When cubic ScWF₆ (Fm3̄m) is calculated with PET-MAD-S 1.6 (machine-learned potential), the mean atomic volume is 16.6 Å3/atom.
We ran GGA-PBEsol on Sc5GeSeS4 (C2/m) (+1.2% biaxial strain in the (010) plane) and found that its mean atomic volume is 19.9 Å3/atom.
We ran GAM on trigonal Mn₄FeAl₂O (P3̄m1) (remark: doubtful) and found that its mean atomic volume is 14.0 Å3/atom.
When hexagonal NbPtAl (P6̄2m) is calculated with PET-OMAD-S (machine-learned potential), the mean atomic volume is 15.7 Å3/atom.
As measured, ZnO (P63mc) has a volume of 11.90 Å³/atom (293 K, diffraction). When rock-salt ZnO (Fm3̄m) is calculated with PET-MAD-S 1.6 (machine-learned potential), the mean atomic volume is 9.7 Å3/atom.
When Mg4Sb2N (I4/mmm) is calculated with LAK, the mean atomic volume is 19.6 Å3/atom.
When tetragonal InAg₂Sb (P4/mmm) is calculated with PET-OMAD-S (machine-learned potential), the mean atomic volume is 22.8 Å3/atom.
When Gd4PtHg2Ga (Pmmm) (-1.5% uniaxial strain along [010]) is calculated with GGA-PBEsol, the mean atomic volume is 23.3 Å3/atom.
We ran MS-B86bl on SrMoPO2 (P4/mmm) (at 12 GPa) and found that its mean atomic volume is 14.8 Å3/atom.
Experimentally, CsZn4As3 (P4/mmm) has a volume of 23.08 Å³/atom (200 K, diffraction). When CsZn4As3 (P4/mmm) is calculated with MS1, the mean atomic volume is 23.5 Å3/atom.
When rhombohedral Sc₂S₂Se (R3̄m) is calculated with HSE06+D3, the mean atomic volume is 22.8 Å3/atom.
We ran HSE on Ge2SiN4 (I-42d) (+2% uniaxial strain along [001]) and found that its mean atomic volume is 10.7 Å3/atom.